Calculated properties

With DFT (PBEsol), we obtain for CsRbGeI6 in F-43m (on the lattice of CsRbSnI6) a ⟨dNN⟩ of 3.054 Å and a Ge-site bond length averaged over the 6 nearest neighbours of 2.763 Å.
Calculations on the tin silicide Sn₅Si₉ in R3m, #160 with DFT (PBE) yield an average volume per atom of 25.5 Å3/atom.
Calculations on RbH₈ScN₄ in P4/n, #85 (on the lattice of RbH8AlN4) with DFT (PBEsol) yield a hole effective mass (harmonic mean over directions) of 3.760 mₑ.
Calculations on the iron thallium selenide Fe₃TlSe₃ in P6₃/m, #176 with DFT (r2SCAN) yield a magnetic moment per atom of 1.00 μ_B/atom.
Calculations on trigonal Se in P3221 (+0.5% biaxial strain in the (0001) plane) with PBE+D3 yield an E_strain of 0.083 meV/atom and a mean biaxial stress (tension positive) of 0.100 GPa.
With PET-OMat-S (machine-learned potential), we obtain for intermetallic ZrAl₂Sn in Pmm2, #25 (+2% uniaxial strain along [100]) an E_strain of 3.432 meV/atom and a tension-positive uniaxial stress of 1.806 GPa.
With DFT (r2SCAN), we obtain for TiSi3O8 in Immm a ρ of 4.251 g/cm³, a ⟨dNN⟩ of 1.784 Å, a lattice parameter a of 5.516 Å, a b of 6.011 Å, a c lattice constant of 6.128 Å and a Ti-site bond length averaged over the 6 nearest neighbours of 1.917 Å.
In the lab, unstrained Mg2SiO4 (forsterite, Pnma) shows a density of 3.214 g/cm³ (298 K, theoretical, from X-ray diffraction). Calculations on Mg2SiO4 in P-3m1 (-3% biaxial strain in the (10-10) plane) with DFT (PBEsol) yield a c lattice constant of 4.647 Å, a ρ of 3.285 g/cm³, a ⟨dNN⟩ of 1.753 Å, a minimum first-shell distance around Mg of 2.013 Å, a maximum distance from Mg to its first-shell neighbors of 2.313 Å and a lattice strain perpendicular to the (101̄0) planes of 3.026 %.
With PBE0@PBE, we obtain for Cd₆Se₅Te in Cm, #8 (+0.75% biaxial strain in the (010) plane) a theoretical band gap Eg of 1.71 eV.
In the lab, Li4NH (I41/a) shows a volume of 9.79 Å³/atom (293 K, diffraction). Calculations on Li4NH in I41/a with DFT (PBEsol) yield an average volume per atom of 9.5 Å3/atom.
Calculations on TaSiC₂ in P6₃mc, #186 with SevenNet-0 (machine-learned potential) yield an elastic constant C44 of 54.79 GPa, a ν (Hill average) of 0.340, a longitudinal sound velocity vl (polycrystalline) of 6.085 km/s, an isotropic aggregate VS of 2.997 km/s and a θD^el of 434.8 K.
Calculations on the titanium chromium carbide TiCrC₂ in R3̄m, #166 (-1.6% biaxial strain in the (11-20) plane) with DFT (PBEsol) yield a lattice parameter a of 2.902 Å, a c lattice constant of 14.19 Å, a ρ of 5.887 g/cm³, a ⟨dNN⟩ of 2.023 Å, a minimum first-shell distance around C of 2.004 Å and a maximum distance from C to its first-shell neighbors of 2.105 Å.